| compound | space group | case | experiment | theory | remark | result |
|---|---|---|---|---|---|---|
| BaHg | Pm-3m, no. 221 | - | - | PET-OMAD-S (machine-learned potential) | - | VRH shear modulus G 14.06 GPa; isotropic Young's modulus in the Voigt–Reuss–Hill (VRH) scheme 35.88 GPa; stiffness matrix element C11 41.98 GPa; stiffness matrix element C12 18.97 GPa; stiffness matrix element C44 16.08 GPa; Poisson's ratio (Voigt–Reuss–Hill average) 0.276 |
| ZrSiO4 | Pmn21 | - | - | DFT (r2SCAN) | doubtful | CBM effective mass 0.93 m_e |
| AgNS2 | Imm2, no. 44 | under 4 GPa | - | PBE+D3(BJ) | - | electronic DOS in a window of about ±0.2 eV centered on the Fermi energy 0.462 states/eV per atom; mean magnitude of the group velocity on the Fermi surface 4.237 10⁵ m/s |
| Ti3N2O3 | Cmc21 | +0.8% biaxial strain in the (001) plane | - | DFT-PBE | - | CBM effective mass 1.47 m_e |
| SnO2 | Fd-3m | - | SnO2 (P42/mnm): density = 6.99 g/cm³ | DFT-PBEsol | - | density 2.915 g/cm³; mean NN distance 1.910 Å; unit-cell parameter a 8.823 Å; ⟨d⟩ from the Sn site to its 4 NNs 1.910 Å |
| Mg3O5Zn2 | R-3m, no. 166 | uniaxial strain ∥ [0001]: +3%, transverse dimensions constant | - | MACE-MPA-0+D3(BJ) (machine-learned potential) | - | energy difference ΔE with respect to the unstrained lattice 8.285 meV per atom; uniaxial tensile stress (negative in compression) 9.118 GPa |
| AlBNP | P3m1 | -1% biaxial strain in the (0001) plane | - | PET-OMat-S (machine-learned potential) | - | average volume per atom 11.4 Å³/atom |
| KBa4Sb3O | I4/mcm | -2.25% biaxial strain in the (010) plane, other dimensions held | - | DFT (r2SCAN) | - | mean NN distance 2.841 Å; minimum first-shell distance around K 3.518 Å; maximum first-shell bond length around potassium 3.550 Å |
| yttrium trifluoride | Pm-3m, no. 221 | - | - | DFT-PBE | - | CBM effective mass 0.66 m_e |
| AlN2Sc | I-42d, no. 122 | - | - | DFT-PBE | doubtful: it includes the strain energy of another functional's geometry | formation enthalpy -1.43 eV atom⁻¹ |
| KMgSb | P4/nmm, no. 129 | -4.5% equibiaxial strain in (001), other strain components zero | - | PW91 | - | hole effective mass m_h* harmonically averaged over directions 0.467 m_e |
| Br3CsCu2 | Cmcm, no. 63 | - | - | PBE+D3 | - | CBM effective mass 0.33 m_e |
| platinum(IV) sulfide | P-3m1, no. 164 | - | volume = 18.26 Å³/atom (diffraction) | r2SCAN+rVV10 | doubtful: it relaxed to a cell whose proportions differ from the given one's by over 8% | average volume per atom 18.7 Å³/atom |
| GaN4Sc2Y | P4/mmm, no. 123 | (001) in-plane biaxial strain of -1.5% | - | PET-MAD-S 1.6 (machine-learned potential) | - | average volume per atom 11.7 Å³/atom |
| 3C-silicon carbide | F-43m, no. 216 | (001) in-plane biaxial strain of -1% | unstrained SiC (3C (zinc blende), F-43m): highest zone-centre phonon = 797.5 cm⁻¹ (292 K, FTIR reflectance) | DFT-PBEsol | without LO-TO splitting | maximum zone-center phonon frequency (no LO-TO splitting) 801 cm⁻¹ |
| Cd4S3Se | Pm, no. 6 | - | - | DFT-PBEsol | - | average volume per atom 25.5 Å³/atom |
| NiPRe | F-43m, no. 216 | - | - | rSCAN | - | calculated electronic band gap 0.00 eV |
| As6InSc3Y2 | Cm, no. 8 | - | - | DFT-PBE | - | formation enthalpy -1.13 eV atom⁻¹ |
| Cd4SSeTe2 | P3m1, no. 156 | (0001) in-plane biaxial strain of +0.75% | - | HSE06@PBE | - | calculated electronic band gap 0.85 eV |
| hafnium dioxide | Pca2_1, no. 29 | - | - | DFT-PBEsol | - | CBM effective mass 1.83 m_e |
| CoNiPd | P-3m1, no. 164 | - | - | DFT-PBE | doubtful: it includes the strain energy of another functional's geometry | formation enthalpy 0.11 eV atom⁻¹ |
| BaAl2ZrO6 | I-42m | - | - | HSE06@PBE | - | calculated electronic band gap 4.75 eV |
| TiCr2Ge6 | C222 | -3% biaxial strain in the (001) plane | - | PET-OMat-S (machine-learned potential) | - | energy difference ΔE with respect to the unstrained lattice 18.95 meV per atom; mean in-plane stress σ_∥ (positive = tensile) -7.403 GPa |
| MoS8W3 | P-6m2, no. 187 | (0001) in-plane biaxial strain of +1.5% | - | PBE+D3(BJ) | - | unit-cell parameter a 3.200 Å; lattice constant c 24.11 Å; density 7.022 g/cm³; mean NN distance 2.415 Å; minimum first-shell distance around Mo 2.410 Å; maximum first-shell bond length around molybdenum 2.410 Å |